Calculated properties

Calculations on CuIn3NiPdY3 (P-6) with DFT (r2SCAN) yield an average volume per atom of 20.9 A^3/atom.

With DFT (r2SCAN), we obtain for AgCd2InS4 (I-42m) a conduction-band effective mass of 0.14 m₀.

With DFT (PBEsol), we obtain for Li2PS2SbSe2 (Pm) (on the lattice of Li2Se2AsPS2) a mean distance to the closest neighbouring atom of 2.403 Å and an avg. 1NN shell distance (Sb site) of 2.382 Å.

With rev-vdW-DF2, we obtain for HfTi4S10 (P-3m1) an average volume per atom of 19.5 A^3/atom.

With MACE-MPA-0 (machine-learned potential), we obtain for W2Co3PtNi2 (Pmm2) a formation energy per atom of -0.02 eV per atom.

Calculations on Fe3Cu2 (R-3m) with DFT (PBEsol) (remark: not the ground state) yield a formation energy per atom of 0.11 eV per atom.

Calculations on Cd2PbSeTe2 (P3m1) (at 0.5 GPa) with hybrid DFT (HSE06) (remark: doubtful) yield a conduction-band effective mass of 0.70 m₀.

With DFT (r2SCAN), we obtain for MnCdNi2 intermetallic (I4/mmm) (on the lattice of MnCdAl2) a total magnetic moment per atom of 0.00 μB/atom.

With AM05, we obtain for In3BN2P2 (P3m1) (at 1.5 GPa) a N(E) within ~0.2 eV of EF of 0.100 states/eV per atom.

Calculations on iron iridium cobalt silicide (Fe4IrCoSi2) (P-4m2) with DFT (r2SCAN) yield an average volume per atom of 11.5 A^3/atom.

With hybrid DFT (HSE06), we obtain for Ti4ZnCd intermetallic (Pmmn) a bulk elastic modulus of 102 GPa.

With PET-OMat-S (machine-learned potential), we obtain for Nb2Os3Sn2 (R3m) a bulk elastic modulus of 206 GPa.

With SevenNet-l3i5 (machine-learned potential), we obtain for lanthanum silver oxide (LaAgO3) (Ama2) a bulk elastic modulus of 88 GPa.

With SevenNet-0 (machine-learned potential), we obtain for lanthanum yttrium copper silicide (LaYCu2Si2) (P-3m1) an elastic stiffness constant C44 of 33.66 GPa, a polycrystalline Poisson's ratio ν (Hill average) of 0.342, a longitudinal acoustic velocity (polycrystalline average) of 4.712 km s⁻¹, a shear sound speed (polycrystalline) of 2.311 km s⁻¹ and a θD^el of 284.6 K.

Calculations on In2SbAsS6Se2 (P1) with TPSSh yield a theoretical smallest direct gap of 2.728 eV.

Calculations on zinc tin oxide (ZnSn2O5) (C2/c) with GAM (remark: doubtful: it includes the strain energy of another functional's geometry) yield a formation energy per atom of -1.36 eV per atom.

With DFT (PBEsol), we obtain for B2 AlIr (-0.75% uniaxial strain along [001]) an average volume per atom of 13.3 A^3/atom.

Calculations on rubidium silver tin selenide (Rb2Ag2SnSe4) (C222) with revTPSS (remark: doubtful: it includes the strain energy of another functional's geometry) yield a formation energy per atom of -0.60 eV per atom.

With DFT-LDA, we obtain for O6Si3Sn (R3) (on the lattice of SnGe3O6) a theoretical band-gap energy of 1.52 eV.

Calculations on Co2NiGe (P4/mmm) with DFT-LDA (remark: doubtful: it relaxed to a cell whose proportions differ from the given one's by over 8%) yield a total magnetic moment per atom of 0.00 μB/atom.

Calculations on C20H8S2 (P2_1/c) (at 3 GPa) with r2SCAN+D3(BJ)-ATM yield an average volume per atom of 9.2 A^3/atom. In the lab, C20H8S2 (P21/c) at ambient pressure shows a volume of 10.75 Å³/atom (173 K, diffraction).

With LAK, we obtain for hafnium zirconium tin oxide (HfZrSn2O8) (P422) (remark: doubtful: it includes the strain energy of another functional's geometry) a formation energy per atom of -2.85 eV per atom.

With OFR2, we obtain for HfPd intermetallic (Pmma) an average volume per atom of 17.6 A^3/atom.

Calculations on BGaSb2 (R3m) (on the lattice of InBSb2) with DFT (PBEsol) yield a mean distance to the closest neighbouring atom of 2.452 Å and an average nearest-neighbor distance at the 4-coordinate Ga site of 2.668 Å.